Computed values

CrBiO$_3$ (Pm$\bar{3}$m)
functional: r2SCAN+rVV10
remark: not the ground state
DOS within ~0.2 eV of E$_F$: 0.068 states/eV per atom
spin polarisation near the Fermi level: 82.41 %
maximum spin magnetic moment on a single atom: 2.434 μB
measured: CrBiO3 (monoclinic distorted perovskite, C2/c): ordered moment 2.55 μB (powder, for Cr, neutron diffraction)

Li$_2$HgSiS$_3$Se (Cc)
functional: SCAN0
remark: doubtful: it includes the strain energy of another functional's geometry
energy relative to the Cm ordering with 67% unlike pairs: 4.141 meV per atom

B$_6$P$_3$AsSb$_2$ (P3m1)
functional: evGW@r2SCAN
computed band gap E$_g$: 0.87 eV

SrZrO$_3$ (Cmcm), strained +3.6% in shear between [100] and [001]
functional: r²SCAN
remark: doubtful
hole effective mass m$_h$* harmonically averaged over directions: 1.840 m₀

Ta$_3$Cr$_5$ (Cmmm)
functional: r²SCAN
d$_{max}$ from Cr to its first coordination shell: 3.129 angstrom

Hg$_3$SeTe$_2$ (I$\bar{4}$m2)
functional: GGA-PBEsol
formation energy from the elements: -0.15 eV per atom

BaRu$_2$Sb$_2$ (I4/mmm)
functional: DFT-LDA
computed band gap E$_g$: 0.00 eV

ScIn$_4$ (P2$_1$/m), fixed YIn$_4$ cell
functional: GGA-PBEsol
DOS within ~0.2 eV of E$_F$: 0.526 states/eV per atom

NiPdAu$_7$ (P$\bar{3}$1m)
functional: EAM (force field)
lowest optical-branch frequency at the BZ center (negative for an imaginary mode): 28.91 cm-1

CO2 (Pbcn)
functional: HSE06+D3
computed band gap E$_g$: 8.34 eV

ferberite (FeWO$_4$) (P2/c), +2.25% biaxial (001) strain at constant perpendicular cell length
functional: GGA-PBEsol
magnetic moment per atom: 0.67 μ_B/atom

HfZr2S3Te3 (Cm), at 6 GPa
functional: DFT-LDA
DOS within ~0.2 eV of E$_F$: 0.222 states/eV per atom

InB$_5$PSb$_5$ (P3m1)
functional: GGA-PBEsol
formation energy from the elements: 0.32 eV per atom

Mg4InSe5 (I4/mmm)
functional: HSE
computed band gap E$_g$: 0.00 eV

LaNi (P6$_3$/mmc)
functional: BEEF-vdW
atomic volume: 24.0 Å³/atom

ordered Cd$_{0.5}$Zn$_{0.5}$Se (P3m1), ε$_{biax}$ = -2.4% in the (0001) plane
functional: Stillinger-Weber (force field)
remark: without LO-TO splitting
top zone-centre optical mode: 326 cm-1